crystal	space group	case	theory	mean atomic volume [Å³ per atom]	expt.
Pb2Zn4SSe5	Cm	-	DFT-PBEsol	25.7	-
monoclinic Mo2Cr3C2	C2/m, monoclinic	+2.4% [100] uniaxial strain	SevenNet-l3i5 (machine-learned potential)	10.6	-
trigonal Ga8Se5S3	P3m1, trigonal	under 0.5 GPa pressure	r2SCAN+D3(BJ)	23.0	-
tetragonal SrSnO3	I4/mcm	-	PET-OMat-S (machine-learned potential)	13.8	SrSnO3 (Pnma): volume 13.13 Å³/atom (diffraction)
tetragonal TiPtAl2	P4/mmm, tetragonal	-	TPSS	15.2	-
Pd2NiGa	P4/mmm	-	MS-B86bl	13.5	-
hexagonal Cs2NaP	P6_3/mmc, hexagonal	-	SevenNet-0 (machine-learned potential)	37.9	-
monoclinic Ga2Al6P6BiSb	Cm, monoclinic	under 0.5 GPa pressure	DFT-r2SCAN	22.6	-
monoclinic RbNbP2O8	C2/m, monoclinic	-	DFT-PBEsol	16.0	-
Sr2CuO2I	R-3m	-0.8% biaxial strain in the (0001) plane	PET-MAD-S 1.6 (machine-learned potential)	23.6	-
rhombohedral Mg2Fe3Ga	R-3m, rhombohedral	-	DFT-r2SCAN	14.9	-
orthorhombic ZrVTi2Si4	Pmmm, orthorhombic	-	DFT-r2SCAN	14.9	-